* Ag2Cu in P4/nmm: DFT-PBEsol lowest optical-branch frequency at the BZ center (negative for an imaginary mode) 69.42 cm-1
* WO2Cl2 in Pmc2_1, (100) biaxial strain, ε = -3%: r2SCAN+rVV10 unit-cell parameter a 8.044 Å, lattice constant b 3.749 Å, cell parameter along the c axis 7.395 Å, density 4.270 g/cm³, average nearest-neighbor distance ⟨dNN⟩ 1.980 Å, out-of-plane strain ε⊥ for the (100) orientation 0.811 %; vs observed: unstrained WO2Cl2 (orthorhombic): density 4.67 g/cm³ (298 K)
* CaIrPtO6 in P312: r2SCAN+rVV10 maximum local spin moment 1.161 μ_B
* CuAuMg6Zn4 in Imm2: SOGGA atomic volume 17 Å^3/atom
* BaCO3 in R3m, (0001) biaxial strain, ε = +1%: HSEsol atomic volume 15 Å^3/atom; vs observed: unstrained BaCO3 (Pnma): volume 15.19 Å³/atom (diffraction)
* Ti2AlSn in I-4m2: PET-OMat-S (machine-learned potential) Hill shear modulus 60.31 GPa, polycrystalline Young's modulus (Hill) 152.9 GPa, elastic constant C11 174.5 GPa, elastic constant C12 125.2 GPa, elastic constant C13 42.81 GPa, elastic constant C33 217.5 GPa
* Mg4SSe3 in Pm-3m: DFT-HSE06 calculated minimum vertical band gap 2.801 eV
* TiRu5 in Cmmm: DFT (LDA) mean density of states in a window of roughly ±0.2 eV centred on EF 1.071 states/eV per atom